Computed values

Calculations on SrHfO3 [Cmcm] (-2% biaxial strain in the (001) plane) with DFT (r2SCAN) yield a calculated direct gap Eg,dir of 4.470 eV. When SrHfO3 (Pnma) is measured, the band gap is 6.1 eV (film, spectroscopic ellipsometry).

Calculations on ScPO4 [Cmmm] (on the lattice of ScSbO4) with QSGW yield a calculated direct gap Eg,dir of 2.933 eV.

Calculations on AgNaF6 [R-3] (+2% uniaxial strain along [1-100], other dimensions held) with v2-sregTM yield a calculated direct gap Eg,dir of 1.829 eV.

With DFT (PBEsol), we obtain for Lu5InWO12 [P1] a calculated direct gap Eg,dir of 2.780 eV.

With GW (G0W0@HSE06), we obtain for ordered CuGaSe1.5S0.5 [C2] (at 4 GPa) a calculated direct gap Eg,dir of 1.765 eV. Measurements on CuGaSe1.5S0.5 (alloy, I-42d) at ambient pressure find a band gap of 1.87 eV (experimental value quoted from Samanta).

Calculations on HgMg3S3Te [R3m] with hybrid DFT (HSE06) yield a calculated direct gap Eg,dir of 0.950 eV and a direction-averaged hole mass mh (harmonic mean) of 0.291 m_0.

Calculations on HgAg2GeS3Te [Cm] (-1.5% biaxial strain in the (001) plane) with hybrid DFT (HSE06) yield a calculated direct gap Eg,dir of 0.980 eV, a strain-induced change in total energy of 2.029 meV per atom and an average in-plane stress (σxx + σyy)/2 (tensile > 0) of -0.811 GPa.

With DFT (PBEsol), we obtain for Al2GaBN4 [I-42m] (at 6 GPa) a calculated direct gap Eg,dir of 2.987 eV.

Calculations on Li3Sb [Fm-3m] (+1.2% shear strain between [110] and [001]) with hybrid DFT (HSE06) yield a calculated direct gap Eg,dir of 3.082 eV, a strain-induced change in total energy of 0.397 meV per atom and a shear component of the stress tensor of 0.614 GPa. In experiments on Li3Sb (Fm-3m), the smallest direct gap is 3.1 eV (film, optical).

With DFT (LDA), we obtain for CsBr2 [C2/m] a calculated direct gap Eg,dir of 1.921 eV.

With DFT (LDA), we obtain for NaIn2I3 [Immm] (-1.5% biaxial strain in the (010) plane) a calculated direct gap Eg,dir of 1.448 eV.

Calculations on ordered Al0.6In0.4As [Imm2] with DFT (PBEsol) yield a calculated direct gap Eg,dir of 0.869 eV.

With HISS, we obtain for NiO2F2 [P-1] (-1.2% uniaxial strain along [010]) a calculated direct gap Eg,dir of 2.705 eV.

With hybrid DFT (HSE06), we obtain for InTl2NaBr4 [P2/m] a calculated direct gap Eg,dir of 2.149 eV.

Calculations on CaSn2S3 [I4/mmm] with LDA (VWN) yield a calculated direct gap Eg,dir of 0.237 eV.

With hybrid DFT (HSE06), we obtain for ordered In0.75Al0.25P [Pmm2] a calculated direct gap Eg,dir of 1.924 eV. Experiment gives In0.75Al0.25P (alloy, P63mc) a band gap of 2.05 eV (nanostructure, 300 K, cathodoluminescence).